DFT results

RbAlMo2O8 (P-3m1) by SevenNet-l3i5 (machine-learned potential) -> average volume per atom 18.0 A^3/atom
geikielite (MgTiO₃), -2.4% uniaxial strain along [1-100] by CHGNet 0.3.0 (machine-learned potential) -> average volume per atom 10.5 A^3/atom [expt.: unstrained MgTiO3 (R-3): volume = 10.26 Å³/atom (diffraction)]
stannite Ag2CdGeSe4 (I-42m) by PET-MAD-S 1.6+D3(BJ) (machine-learned potential) -> average volume per atom 25.9 A^3/atom
ScMo₅ (C2/m) by r2SCAN+D3(BJ) -> average volume per atom 16.0 A^3/atom
rock-salt InTe by PBEsol -> average volume per atom 29.2 A^3/atom [expt.: volume = 29.22 Å³/atom (diffraction)]
Mg3Zn3S2TeSe3 (Cm) by HSE06 -> average volume per atom 24.5 A^3/atom
Ti₂AlCu (P4/mmm) by N12 -> average volume per atom 14.8 A^3/atom
CSi3 (P-6m2) by GFN1-xTB (tight binding) -> average volume per atom 16.3 A^3/atom
Si₃Ni₂ (I4/mmm) by r2SCAN -> average volume per atom 11.9 A^3/atom
SnS (Pnma), +2.4% uniaxial strain along [001] by PBEsol -> average volume per atom 23.6 A^3/atom [expt.: unstrained SnS (Pnma): volume = 24.54 Å³/atom (diffraction)]
TiSi4C5 (P3m1) by r2SCAN -> average volume per atom 10.9 A^3/atom
Pt₄Cu (I4/m) by HISS -> average volume per atom 14.5 A^3/atom